LDA run on α-Zr finished: single-crystal elastic constant C33 = 176 GPa, single-crystal elastic constant C44 = 18.1 GPa, single-crystal elastic constant C66 = 38.4 GPa [measured: C33 = 165 GPa (hexagonal, single crystal, 298 K), C44 = 32 GPa (single crystal, ultrasonic), C66 = 35.5 GPa (hexagonal, single crystal, 298 K)]
HSE06 run on defect chalcopyrite Ga2ZnSe4 (space group I-4, tetragonal) finished: calculated direct band gap = 2.46 eV [measured: band gap = 2.2 eV (defect chalcopyrite, 298 K, approximate)]
BLYP run on SmAlO3 (space group Pnma) finished: ε(0) = 21.3 [measured: static permittivity = 19]
LAK run on C15 NbCo2 (space group Fd-3m) finished: spin magnetic moment μ_S on the niobium atom = 0.56 μ_B, spin magnetic moment μ_S on the cobalt atom = 2.17 μ_B
B3LYP run on tetragonal AuCsBr3 perovskite finished: calculated VBM–CBM gap = 2.03 eV [measured: optical gap = 1.6 eV (distorted perovskite, optical reflectivity)]
optB86b-vdW run on RuO2 (space group P42/mnm, tetragonal) finished: spin magnetic moment μ_S on the ruthenium atom = 0.00 μ_B
B3LYP run on rock-salt YbTe finished: volume per atom = 34.3 Å³ per atom [measured: volume = 32.25 Å³/atom (diffraction)]
mTASK run on Rb2Zn3Se4O12 (space group P21/c, monoclinic), based on the r2SCAN crystal structure finished: calculated VBM–CBM gap = 5.74 eV